Simulation summary

dimolybdenum nitride (Mo2N) (space group R-3m), pressure: 8 GPa / WC / atomic volume 12 Å³ per atom; vs experiment: Mo2N (I41/amd) at ambient pressure: volume = 11.76 Å³/atom (diffraction)
Ba2AlSi (space group Amm2) / SevenNet-0 (machine-learned potential) / atomic volume 35 Å³ per atom
K3NaSiCN4 (space group Cm) / GGA-PBEsol / atomic volume 19 Å³ per atom
ZnBi2SnO6 (space group R3) / r²SCAN / atomic volume 14 Å³ per atom
Y4S4TeSe (space group C2/m) / r²SCAN / atomic volume 29 Å³ per atom
ordered Mg0.25Zn0.75S (space group P-43m) / PET-OMat-S (machine-learned potential) / atomic volume 21 Å³ per atom
PtAg3 (space group Pm-3m) / r²SCAN+SOC / atomic volume 17 Å³ per atom
In4P2AsSb (space group I-4) / GGA-PBEsol / atomic volume 28 Å³ per atom